Computed values

Q: What does optB88-vdW give for BaZnF4 [Cmc21]?
A: The bulk elastic modulus is 59 GPa.

Task: estimate the BLYP result for Nb₄AlC₃ MAX phase.
Answer: bulk elastic modulus 196 GPa

Task: estimate the hybrid DFT (HSE06) result for hcp Ru.
Answer: bulk elastic modulus 368 GPa
Measurements on it find a bulk modulus of 348 GPa (hcp, powder, 300 K, diamond-anvil cell x-ray diffraction).

Task: estimate the AM05, Reuss's bound, as under hydrostatic pressure result for rutile GeO₂.
Answer: bulk elastic modulus 215 GPa
When GeO2 (P42/mnm) is measured, the bulk modulus is 259 GPa (single crystal, ultrasonics).